DFT results

Crystal & Space group & Theory & Volume per atom [Å³ per atom] & expt. \\
\hline
ScHfIrPtSb$_{2}$ & Pmm2 & r2SCAN+rVV10 & 21 & - \\
CaO & Cmcm & HSE06 & 15 & CaO (Fm-3m): volume 13.97 Å³/atom (293 K, diffraction) \\
Pt$_{7}$Ga & Fm$\bar{3}$m & r²SCAN & 15 & - \\
LiSrAlSb$_{2}$ & P3m1 & r²SCAN & 28 & - \\
Ta$_{5}$AlGe$_{2}$ & I4/mcm & r²SCAN & 17 & - \\
Sc$_{4}$N$_{3}$ & I4/mmm & r²SCAN & 13 & - \\
Na$_{4}$Au$_{2}$O & I4/mmm & r²SCAN & 17 & - \\
Cs$_{2}$Mg$_{8}$Te$_{9}$ & Pm$\bar{3}$m & r2SCAN+rVV10 & 35 & - \\
Hf6NbN8 & Fm-3m & r²SCAN & 12 & - \\
CaPrMgFeO$_{6}$ & P2$_{1}$ & r²SCAN & 11 & - \\
Ca$_{2}$Lu$_{3}$N$_{4}$ & R$\bar{3}$m & PBEsol & 16 & - \\
V$_{3}$S & I$\bar{4}$2m & r²SCAN & 12 & volume 12.86 Å³/atom (diffraction) \\
Li$_{3}$HTe & Pm$\bar{3}$m & r²SCAN & 15 & - \\
K4Sn2Sb2BrCl & R3m & HSE06+D3 & 33 & - \\
Fr2CsH3 & P-3m1 & r²SCAN & 30 & - \\
Ag4ZnAl3 & P-6m2 & r²SCAN & 16 & - \\
Sc2GeTe3Se & R3m & r²SCAN & 29 & - \\
CaGdCo$_{4}$As$_{4}$ & P4/mmm & r²SCAN & 16 & - \\
CoAlSe$_{3}$ & R3m & r2SCAN+rVV10 & 21 & - \\
CaSbS$_{2}$F & Pca2$_{1}$ & r2SCAN+rVV10 & 21 & - \\
KCo$_{2}$As$_{2}$ & I4/mmm & r²SCAN & 19 & - \\
K2GaAlSn4 & Cc & r²SCAN & 29 & - \\
Li$_{2}$SnWN$_{4}$ & Pmn2$_{1}$ & r²SCAN & 13 & - \\
AgTiS$_{2}$ & P6$_{3}$/mmc & r²SCAN & 19 & - \\
4H-SiC & P63mc & r2SCAN+rVV10 & 10 & SiC (R3m): volume 10.36 Å³/atom (diffraction) \\
rock salt MnN & - & r²SCAN & 9 & - \\
TaZn$_{2}$Al & P4/mmm & r²SCAN & 15 & - \\
YSiHBrF$_{3}$ & P2/m & r²SCAN & 20 & - \\
beta-AgI & P63mc & optB86b-vdW & 35 & volume 34.03 Å³/atom (diffraction) \\
Cd$_{4}$Mn$_{5}$SbTe$_{8}$ & I$\bar{4}$m2 & r2SCAN+rVV10 & 32 & - \\
HoNi2Si2 & I4/mmm & r²SCAN & 15 & volume 14.77 Å³/atom (diffraction) \\
CuAlSi2P4 & I-4 & HSE06 & 19 & - \\